DFT results

| formula | space group | measured | method | result |
|---|---|---|---|---|
| SnBiLiCl6 | P-31c | - | r2SCAN+rVV10 | mean Bader effective charge Q_B of Li 0.91 e; mean Bader effective charge Q_B of Bi 1.76 e; mean Bader effective charge Q_B of Sn 1.40 e; mean Bader effective charge Q_B of Cl -0.68 e |
| SnCdSCl2 | Cmcm | - | r2SCAN+rVV10 | a-axis electron effective mass 0.41 m_e; effective mass of electrons along the crystallographic c axis 0.84 m_e; electron effective mass along the b axis 2.7 m_e |
| RhBa4O6 | R-3c | - | DFT-HSE06 | calculated E_g 1.51 eV |
| CuRh6Ni | C2/m | - | DFT-r2SCAN | magnetization 0.23 T; spin polarization at the Fermi level -25 % |
| MgY3C | Pm-3m | - | DFT-r2SCAN | real part of the dielectric function at 633 nm 9.3; ε″(633 nm) 14 |
| MgMn5CrP6O24 | P1 | - | r2SCAN+U | spin splitting between the valence band edges 0.06 eV; energy of the other spin channel's band edge above the conduction band minimum 0.21 eV |
| Rh5NbSc2 | Pbam | - | DFT-r2SCAN | Im ε_inter at ħω = 0.5 eV 93; Im ε_inter at ħω = 0.75 eV 58; Im ε_inter at ħω = 1 eV 43; Im ε_inter at ħω = 1.25 eV 38; Im ε_inter at ħω = 1.5 eV 33; Im ε_inter at ħω = 2 eV 25 |
| Fe2VTaSb2 | Pm | - | DFT-r2SCAN | 5s orbital population per Sb atom (occupied states) 1.5; antimony 5s band centre (filled states only, valence band top at zero) -10.53 eV; 5p orbital population per Sb atom (occupied states) 3.6; antimony 5p band centre (filled states only, valence band top at zero) -4.09 eV |
| C3H6BiN9O | P21/c | - | r2SCAN+rVV10 | in-plane electron mass 1.9 m_e; DOS effective mass m_d* of the conduction band 5.0 m_e; effective density of states in the conduction band at room temperature 2.8e+20 per cm³; CB1–CB2 separation 0.00 eV; m_h* 4.1 m_e; effective mass of holes within the layers 2.8 m_e |
| PtLa4AsTe2 | P2/m | - | r2SCAN+rVV10 | tellurium 5p density of states at the Fermi energy per eV per tellurium atom 0.084 |
| Co2YbSi2 | I4/mmm | - | DFT-r2SCAN | 5d orbital population per Yb atom (occupied states) 2.2; DOS-weighted average of E − E_F over occupied Yb 5d states -4.11 eV; 4f orbital population per Yb atom (occupied states) 13.6; DOS-weighted average of E − E_F over occupied Yb 4f states -0.74 eV; 3d orbital population per Co atom (occupied states) 8.0; DOS-weighted average of E − E_F over occupied Co 3d states -2.09 eV |
| ZnBi2Se4 | C2/m | - | r2SCAN+rVV10 | energy separation between the two highest valence bands 0.01 eV |
| Ni2ScSnO6 | R3 | - | r2SCAN+U | magnitude of the Ni spin magnetic moment with spin-orbit coupling 1.46 Bohr magnetons; spin contribution to the total magnetic moment with SOC 3.00 μB per formula unit |
| Cs2InTiBr6 | C2/m | - | r2SCAN+U+rVV10 | mean atomic volume 37.7 Å³ per atom |
| Ba4Sb2N | I4/mmm | - | r2SCAN+rVV10 | size of the N NMR quadrupolar coupling C_Q 0.402 MHz; frequency of the uppermost N NQR line 0.301 MHz |
| Sc6Si2TeSe3 | C2/m | - | DFT-HSE06 | calculated E_g 0.00 eV |
| In2AgZr2 | C2/m | - | DFT-r2SCAN | electric field gradient (EFG) V_zz at silver nuclei 3.16 ×10²¹ V/m²; silver electric field gradient (EFG) asymmetry parameter 0.50 |
| Sr4MgZn2 | R-3m | - | DFT-r2SCAN | electric field gradient (EFG) V_zz at magnesium nuclei 0.12 ×10²¹ V/m²; magnesium electric field gradient (EFG) asymmetry parameter 0.00; size of the Mg NMR quadrupolar coupling C_Q 0.557 MHz; frequency of the uppermost Mg NQR line 0.167 MHz; electric field gradient (EFG) V_zz at zinc nuclei 0.79 ×10²¹ V/m²; zinc electric field gradient (EFG) asymmetry parameter 0.00 |
| Mn2TbBaO5 | P4/nmm | - | r2SCAN+U | DOS at E_F 0.069 per eV per atom |
| Cs2CaAg2(SCN)6·2H2O | P2_1/c | - | r2SCAN+rVV10 | DOS effective mass m_d* of the conduction band 1.2 m_e; effective density of states in the conduction band at room temperature 3.4e+19 per cm³; CB1–CB2 separation 0.04 eV; m_h* 3.7 m_e; hole DOS effective mass 4.5 m_e; 300 K effective density of valence-band states N_V 2.4e+20 per cm³ |
| C16H16N2O10Zn | P1 | volume 9.56 Å³/atom (293 K, diffraction) | r2SCAN+rVV10 | mean atomic volume 9.1 Å³ per atom |
| AuRhHf | P4/nmm | - | DFT-r2SCAN | Im ε_inter at ħω = 0.5 eV 42; Im ε_inter at ħω = 0.75 eV 38; Im ε_inter at ħω = 1 eV 28; Im ε_inter at ħω = 1.25 eV 16; Im ε_inter at ħω = 1.5 eV 12; Im ε_inter at ħω = 2 eV 8.8 |
| Y2NS | R-3m | - | DFT-r2SCAN | λ at the reflectance dip 480 nm; reflectance at the dip 7 % |
| AgHf2Sc | Pmma | - | DFT-r2SCAN | Im ε_inter at ħω = 3 eV 13; Im ε_inter at ħω = 5 eV 5.5 |